DFT results

With EAM (force field), we obtain for Mo6 Ti7 (R-3m, No. 166) ((0001) plane strained biaxially by +0.75%) a mean atomic volume of 18 Å³ per atom.
Calculations on Ag1 Ni2 Sn1 (F-43m, No. 216) with r2SCAN yield a mean atomic volume of 15 Å³ per atom.
With HSE06, we obtain for Au2 F8 Mg1 (I422, No. 97) a mean atomic volume of 14 Å³ per atom. Measurements on Au2 F8 Mg1 (P21/c) find a volume of 14.02 Å³/atom (diffraction).
Calculations on Ga1 Mg1 Zn2 (Pmma, No. 51) with r2SCAN yield a mean atomic volume of 16 Å³ per atom.
With mBEEF, we obtain for O3 Si1 Zn1 (R3c, No. 161) a mean atomic volume of 8 Å³ per atom. Measurements on O3 Si1 Zn1 (C2/c) find a volume of 11.05 Å³/atom (diffraction).
With rev-vdW-DF2, we obtain for GeI3 (R-3) a mean atomic volume of 42 Å³ per atom.
With MACE-MPA-0 (machine-learned potential), we obtain for Ga2 In1 Sc1 Se6 (Imm2, No. 44) a mean atomic volume of 26 Å³ per atom.
With PET-OMat-S (machine-learned potential), we obtain for C3 N2 V1 Zr4 (R-3m, No. 166) a mean atomic volume of 12 Å³ per atom.
With PBEsol, we obtain for MgMnF6 (Fm-3m) (spins parallel) a mean atomic volume of 14 Å³ per atom.
With HSE12, we obtain for C3 Ge5 Pb1 Si7 (R3m, No. 160) (at p = 12 GPa) a mean atomic volume of 16 Å³ per atom.
With r2SCAN, we obtain for W3TaB4 (Amm2) (+2% biaxial strain in the (100) plane) a mean atomic volume of 11 Å³ per atom.
Calculations on Cu1 Hf1 Pd2 (Pmmn, No. 59) with PBEsol yield a mean atomic volume of 15 Å³ per atom.
Calculations on Al8 Au1 (I4/mmm, No. 139) ((100) plane strained biaxially by -1.5%) with EAM (force field) yield a mean atomic volume of 17 Å³ per atom.
Calculations on Ag1 Cu1 Ir4 (Amm2, No. 38) (ε_[010] = +1.2%, uniaxial) with PBEsol yield a mean atomic volume of 14 Å³ per atom.
Calculations on Co1 Fe3 Ni8 (Cmmm, No. 65) ((001) plane strained biaxially by +1.5%) with PBEsol yield a mean atomic volume of 11 Å³ per atom.
With r2SCAN, we obtain for Co1 Cu1 Ir1 Ti1 (F-43m, No. 216) a mean atomic volume of 13 Å³ per atom.
Calculations on Bi1 Cd1 In1 Te1 (R3m, No. 160) with SevenNet-0+D3(BJ) (machine-learned potential) yield a mean atomic volume of 37 Å³ per atom.
Calculations on Ag1 O5 Se2 (C2/c, No. 15) with optPBE-vdW yield a mean atomic volume of 16 Å³ per atom.
Calculations on Cr1 Hg1 O2 (R-3m, No. 166) (all spins aligned parallel) with LDA yield a mean atomic volume of 13 Å³ per atom.
With LAK, we obtain for Ba1 K1 Sb1 (F-43m, No. 216) a mean atomic volume of 48 Å³ per atom.
With PET-OMat-S (machine-learned potential), we obtain for Bi2 Ru1 (Fm-3m, No. 225) a mean atomic volume of 25 Å³ per atom.
With r2SCAN+D3(BJ), we obtain for C2Cl16Si6 (P-1) (at 1.5 GPa) a mean atomic volume of 22 Å³ per atom.
With PET-OMAD-S (machine-learned potential), we obtain for Al2 Ni3 Pd1 Ti2 (P3m1, No. 156) a mean atomic volume of 14 Å³ per atom.
With HSE06, we obtain for As4 Ga4 Hg1 Se1 (R3m, No. 160) (ε_[1-100] = +1.2%, uniaxial) a mean atomic volume of 24 Å³ per atom.